Computed values

Zn5S4Te in R-3m was studied in DFT-PBEsol, where its ΔE_f equals -0.45 eV per atom. Within DFT-PBEsol, SnMg2GeN4 in Pc ((001) biaxial strain, ε = -1%) is found to have a maximum first-shell N–neighbour separation r_max of 2.115 Å and an out-of-plane strain normal to (001) of 0.897 %. Within HSE06@PBE, SiO2 in P6222 (+2% biaxial strain in the (0001) plane) is found to have a calculated smallest valence-to-conduction band gap at the same k-point of 7.684 eV. Experimentally, unstrained SiO2 (P42/mnm) has an optical gap of 8.75 eV (single crystal, 290 K, optical absorption threshold). Within rev-vdW-DF2, PbCaF4 in P4/nmm is found to have a hole conductivity effective mass (directional harmonic mean) of 2.804 m_e. Within DFT-PBE, NbTaNa2O6 in R-3 (uniaxial strain ∥ [0001]: -3%) is found to have a ΔE vs. the undeformed cell of 7.644 meV/atom and a σ_uniaxial (tensile > 0) of -6.369 GPa. Within DFT-PBEsol, TiN (lattice parameters set to ScN values) is found to have a ⟨d_NN⟩ of 2.236 Å and a mean Ti-site bond distance (CN = 6) of 2.236 Å. Pd2BaCTe in P4mm ((001) biaxial strain, ε = -2%) was studied in DFT-PBEsol, where its density of states within about 0.2 eV of the Fermi energy equals 0.407 states/eV per atom, its ΔE vs. the undeformed cell equals 6.084 meV/atom and its mean in-plane stress σ_∥ (positive = tensile) equals -2.410 GPa. Al5InAs6 in P3m1 was studied in MS2, where its hole conductivity effective mass (directional harmonic mean) equals 0.293 m_e. Within DFT-PBE, FeTiAs in P-62m is found to have a V/N of 13.9 Å^3/atom. A two-dimensional crystal of PtSSe was studied in rSCAN (remark: doubtful), where its electron affinity (EA) equals 4.96 eV. Within DFT-PBE, TiAs in P63/mmc (-2% biaxial strain in the (0001) plane) is found to have a density of states within about 0.2 eV of the Fermi energy of 0.443 states/eV per atom, a ΔE vs. the undeformed cell of 8.003 meV/atom and a mean in-plane stress σ_∥ (positive = tensile) of -3.625 GPa. Ti2WHfO8 in Imm2 (uniaxial strain ∥ [010]: -2.4%) was studied in SevenNet-l3i5 (machine-learned potential), where its ΔE vs. the undeformed cell equals 7.219 meV/atom and its σ_uniaxial (tensile > 0) equals -8.424 GPa. B2NP in P-3m1 was studied in rev-vdW-DF2, where its ΔE_f equals 1.09 eV per atom. Within DFT-PBE, In2ScGaO6 in R3 (-1.6% uniaxial strain along [11-20]) is found to have a calculated smallest valence-to-conduction band gap at the same k-point of 2.297 eV. Within HSE06@PBE, ZrHfSr2O6 in P4/mcc is found to have a calculated bandgap of 5.64 eV. A sheet of WMoS4 (+0.5% biaxial strain in its plane) was studied in MACE-MPA-0+D3(BJ) (machine-learned potential), where its ΔE vs. the undeformed cell equals 0.881 meV/atom and its average in-plane stress (tensile positive) equals 0.964 N/m. NaMnAlF6 in P321 was studied in PBE+U, where its largest local spin magnetic moment μ_spin equals 4.700 Bohr magnetons. PtTaMn6N2 in P4/mmm (lattice parameters set to Mn6RuPtN2 values) was studied in DFT-PBE (remark: doubtful), where its calculated bandgap equals 0.00 eV. ZrSnS4 in P3m1 was studied in PBE+D3(BJ), where its calculated smallest valence-to-conduction band gap at the same k-point equals 1.519 eV. Within DFT (r2SCAN), NbNaN2 in R-3m (uniaxial strain ∥ [1-100]: -1%) is found to have a unit-cell edge length a of 3.103 Å, a cell length c of 16.87 Å, a mass density of 5.064 g/cc, a ⟨d_NN⟩ of 2.192 Å, a distance from nitrogen to the closest atom in its first coordination shell of 2.097 Å and a maximum first-shell N–neighbour separation r_max of 2.109 Å. Experimentally, unstrained NbNaN2 (R-3m) has a = 3.144, c = 16.942 Å (single crystal, single-crystal diffraction). PdHgP4 in Pc was studied in DFT (r2SCAN) (remark: doubtful: it includes the strain energy of another functional's geometry), where its ΔE_f equals -0.06 eV per atom. ZnCuNaO2 in I4mm (under 7.5 GPa) was studied in DFT-PBEsol, where its density of states within about 0.2 eV of the Fermi energy equals 0.148 states/eV per atom. Within DFT-PBEsol, Si2N2O in Cmc21 (uniaxial strain ∥ [001]: +2%) is found to have a unit-cell edge length a of 8.905 Å, a cell parameter along the b axis of 5.512 Å, a cell length c of 4.965 Å, a mass density of 2.731 g/cc, a ⟨d_NN⟩ of 1.673 Å and a distance from oxygen to the closest atom in its first coordination shell of 1.632 Å. In experiments on Si2N2O (Cmc21), a = 8.871, b = 5.491, c = 4.85 Å (diffraction, on the paper's own axes). In experiments on unstrained Si2N2O (orthorhombic, Cmc21), the density is 2.81 g/cm³ (theoretical (full) density). Within PBE+D3(BJ), VHf2S6 in C2/m ((010) biaxial strain, ε = +3.6%) is found to have a density of states within about 0.2 eV of the Fermi energy of 0.453 states/eV per atom, a spin polarisation near the Fermi level of 95.30 %, a largest local spin magnetic moment μ_spin of 1.026 Bohr magnetons, a ΔE vs. the undeformed cell of 14.00 meV/atom and a mean in-plane stress σ_∥ (positive = tensile) of 3.028 GPa.